{"compound": "In2CuSn", "space_group": "P4/mmm, #123", "method": "r2SCAN", "calculated band gap [eV]": 0.0}
{"compound": "Fe3Al", "space_group": "Fm-3m", "method": "r2SCAN+rVV10", "density of states within about 0.2 eV of the Fermi level [states/eV per atom]": 0.904, "mean Fermi velocity [10⁵ m/s]": 3.140, "spin polarisation near the Fermi level [%]": -60.74, "largest spin moment on one atom [μB]": 2.496, "observed": "ordered moment 2.14 μB (for Fe, Fe I site)"}
{"compound": "PbSiC2", "space_group": "P-6m2, #187", "method": "r2SCAN+rVV10", "remark": "doubtful: two programs disagree under rev-vdW-DF2", "lattice constant c [Å]": 7.043}
{"compound": "rutile SnO2", "space_group": "P4_2/mnm, #136", "system": "biaxially strained by -3% in the (001) plane", "method": "PW91", "energy relative to the unstrained cell [meV/atom]": 18.37, "mean in-plane stress, positive in tension [GPa]": -7.705}
{"compound": "Na2Ti2Sb2O", "space_group": "I4/mmm, #139", "system": "biaxially strained by +3.6% in the (110) plane", "method": "PBE", "volume [Å³/atom]": 22, "observed": "unstrained Na2Ti2Sb2O (I4/mmm): volume 20.40 Å³/atom (diffraction)"}
{"compound": "Rb4PCl", "space_group": "P-6m2, #187", "method": "r2SCAN", "remark": "doubtful: it includes the strain energy of another functional's geometry", "energy of formation [eV/atom]": -0.8}
{"compound": "ordered Mg0.75Hg0.25O", "space_group": "Cmmm, #65", "system": "biaxially strained by -1.5% in the (100) plane", "method": "PBE", "energy relative to the unstrained cell [meV/atom]": 4.117, "mean in-plane stress, positive in tension [GPa]": -3.821}
{"compound": "PtCdSeTe", "space_group": "P4/mmm, #123", "method": "PET-OMAD-S (machine-learned potential)", "shear modulus (Hill average) [GPa]": 28.12, "Young's modulus (Hill average) [GPa]": 76.93, "elastic constant C11 [GPa]": 137.8, "elastic constant C12 [GPa]": 111.7, "elastic constant C13 [GPa]": 46.16, "elastic constant C33 [GPa]": 191.5}